Compound  Symmetry  Functional  Atomic volume [Å³ per atom]  experiment
Ti2MoNi  Fm-3m, No. 225  DFT (PBEsol)  14.0  -
NiAu2  I4/mmm, No. 139  MACE-MPA-0 (machine-learned potential)  15.7  -
YAg2Al  Fm-3m  DFT (PBEsol)  19.1  -
Zn5S4Se  I-4m2, No. 119  Stillinger-Weber (force field)  20.4  -
CrIr  Cmmm  r2SCAN meta-GGA  12.8  -
Zn3Cd2S4Se  P1, No. 1  r2SCAN meta-GGA  22.3  -
In2Se2S3  C2/m  rev-vdW-DF2  25.2  -
Hf4MoPd3  P4/mmm  DFT (PBEsol)  17.7  -
Na3TeF  Pm-3m, No. 221  PET-MAD-S 1.6 (machine-learned potential)  19.9  -
Ag4TaNb3O12  Im-3m, No. 229  r2SCAN meta-GGA  12.4  -
Mg2CdSc6In3  C2/m  HSE06 hybrid DFT  22.4  -
NaAgN2O4  Fdd2, No. 43  DFT (PBEsol)  14.0  volume 14.39 Å³/atom (diffraction)